With r2SCAN, we obtain for CaIrPd [Imma, #74] a unit-cell parameter a of 5.126 Å, a unit-cell parameter b of 5.427 Å, a lattice parameter c of 7.855 Å, a density ρ of 10.29 g/cm3 and an average nearest-neighbor distance of 2.774 Å. Calculations on W [Im-3m] with optB86b-vdW yield a DOS near EF (about ±0.2 eV) of 0.460 states/eV per atom, a ⟨vF⟩ of 8.199 10⁵ m/s, a Drude ħω_p (rms average over x, y and z) of 7.723 eV and a mean ρ0 × λ over crystal directions of 8.115 10⁻¹⁶ Ω m². Measurements on it find a plasma energy of 6.2 eV (295 K, Drude fit). Measurements on W (Im-3m) find a product of resistivity and mean free path of 10.1 10⁻¹⁶ Ω m² (film, by Fuchs' model, Fuchs-Sondheimer fit of resistivity against thickness). Calculations on Li2TeSeO6F2 [Cm, #8] with r²SCAN+D3(BJ) yield a largest normal-mode wavenumber at the simulation cell's Brillouin-zone center of 998.6 cm^-1 and an energy of mixing ΔE_mix (reference states: LiSeO3F and LiTeO3F, both in space group C2/m) of 3.513 meV/atom. With HSE06+D3(BJ), we obtain for InAlSe2Te [Cm, #8] (ε_biax = -0.8% in the (001) plane) a computed Eg of 0.00 eV. With HSE06, we obtain for MoFe3Si2 [P4/mmm, #123] (under uniaxial strain of +1.6% in the [001] direction, other dimensions fixed) a computed Eg of 0.00 eV. Calculations on CuAuAg4 [C2/m, #12] with LDA yield a computed Eg of 0.00 eV. With HSE06, we obtain for Cu3BiTe4 [I4/mmm] an enthalpy of formation of 0.05 eV/atom. Calculations on Pb2Sn2Se2TeS [Cm, #8] (-0.8% uniaxial strain parallel to [010]) with PBEsol (remark: doubtful: this method may have relaxed the cell to another structure than the given one) yield a lowest Γ-point phonon frequency excluding acoustic modes (imaginary reported as negative) of 34.79 cm^-1. With r²SCAN+D3(BJ), we obtain for BiSbAlS4Cl [Cm, #8] (keeping the BiSbAlS4Br lattice) (remark: without LO-TO splitting) a maximum zone-center phonon frequency (no LO-TO splitting) of 362 cm^-1. With PBEsol, we obtain for In2GaP3 [R3, #146] a mh* (harmonic average over directions) of 0.176 m_0. Calculations on Ni3Se4O2 [R3, #146] with r²SCAN+rVV10 yield a DOS near EF (about ±0.4 eV) of 0.456 states/eV per atom, a G_Hill of 19.11 GPa, a Hill Young's modulus EH of 53.51 GPa, a largest normal-mode wavenumber at the simulation cell's Brillouin-zone center of 674.9 cm^-1 and a Poisson's ratio (Voigt–Reuss–Hill average) of 0.400. Calculations on YSc2InN4 [I4/mmm, #139] (+1% uniaxial strain parallel to [110]) with PET-MAD-S 1.6 (machine-learned potential) yield a mean atomic volume of 12.7 Å3/atom.